Computed values

[vdW-DF-C09] tetragonal As1 Be1 Li1 [P4/nmm, #129] (remark: doubtful: the cell isn't fully relaxed): average volume per atom = 14.4 Å3/atom; vs expt.: volume = 14.57 Å³/atom (diffraction)
[r2SCAN] hexagonal Ge1 Hf1 Rh1 [P-62m, #189]: average volume per atom = 16.4 Å3/atom
[PBEsol] orthorhombic Hf1 Si2 Ti1 [Pmn21, #31]: average volume per atom = 15.6 Å3/atom
[r2SCAN] cubic Al2 Co1 Ir1 [Fm-3m, #225]: average volume per atom = 12.5 Å3/atom
[MACE-MPA-0+D3(BJ) (machine-learned potential)] Nb2SeS3Br4 [Cm]: average volume per atom = 23.7 Å3/atom
[CHGNet 0.3.0+D3(BJ) (machine-learned potential)] MgCdZn2O4 [Amm2]: average volume per atom = 13.7 Å3/atom
[MACE-MPA-0 (machine-learned potential)] triclinic Hf2 O8 Sn1 Zr1 [P1, #1]: average volume per atom = 12.0 Å3/atom
[PBE+D3(BJ)] tetragonal Mo3 Se12 W1 [P4, #75]: average volume per atom = 27.3 Å3/atom
[r2SCAN] monoclinic Al8 Ga1 In1 P10 [Pm, #6]: average volume per atom = 20.9 Å3/atom
[revPBE] tetragonal In3 Sn1 [I4/mmm, #139]: average volume per atom = 29.1 Å3/atom
[rev-vdW-DF2] monoclinic Hf1 S2 Se2 Ti1 [Pm, #6]: average volume per atom = 22.2 Å3/atom
[PBE] B2 cobalt aluminide [Pm-3m, #221]: average volume per atom = 11.6 Å3/atom
[PBEsol] Heusler MnAu2Al: average volume per atom = 15.7 Å3/atom
[PBE] YSc2AlN4 [P2/m]: average volume per atom = 11.7 Å3/atom
[SevenNet-l3i5 (machine-learned potential)] cubic Hg1 Lu4 Mg1 S8 [F-43m, #216]: average volume per atom = 24.2 Å3/atom
[PET-OMat-S+D3(BJ) (machine-learned potential)] monoclinic Ga3 In1 Se4 [Pm, #6]: average volume per atom = 25.6 Å3/atom
[PET-OMAD-S (machine-learned potential)] tetragonal Co1 Ni1 Si4 [P4/mmm, #123]: average volume per atom = 12.7 Å3/atom
[MACE-MPA-0+D3(BJ) (machine-learned potential)] monoclinic Al1 As6 Ga3 In2 [Cm, #8]: average volume per atom = 24.7 Å3/atom
[PET-OMat-S (machine-learned potential)] orthorhombic Cu1 In5 Ni6 [Pmm2, #25]: average volume per atom = 16.8 Å3/atom
[PBE] TiCu [Pnma]: average volume per atom = 14.5 Å3/atom; vs expt.: TiCu (P4/mmm): volume = 14.08 Å³/atom (diffraction)
[PET-OMAD-S (machine-learned potential)] In [Fm-3m]: average volume per atom = 25.6 Å3/atom; vs expt.: In (I4/mmm): volume = 25.49 Å³/atom (diffraction)
[MACE-MPA-0+D3(BJ) (machine-learned potential)] YSbO4 [P2/c]: average volume per atom = 12.8 Å3/atom
[PBE] zinc blende ZnS: average volume per atom = 20.2 Å3/atom; vs expt.: volume = 19.09 Å³/atom (diffraction)
[SevenNet-0 (machine-learned potential)] orthorhombic Hf1 Mo1 Si1 [Pnma, #62]: average volume per atom = 16.7 Å3/atom